Task: estimate the HSE06 result for WHfAg2O6 (space group R3, No. 146).
Answer: atomic volume 13.9 A^3/atom

Q: What does PBEsol give for CdLi2SiSe4 (space group I-42m, No. 121)?
A: The atomic volume is 23.4 A^3/atom.

Task: estimate the PBEsol result for La2Sr3BaO6 (space group C2, No. 5).
Answer: atomic volume 17.2 A^3/atom

Task: estimate the MS-B86bl result for rock-salt TaC (space group Fm-3m).
Answer: atomic volume 11.1 A^3/atom
Experimentally, TaC (Fm-3m) has a volume of 11.04 Å³/atom (diffraction).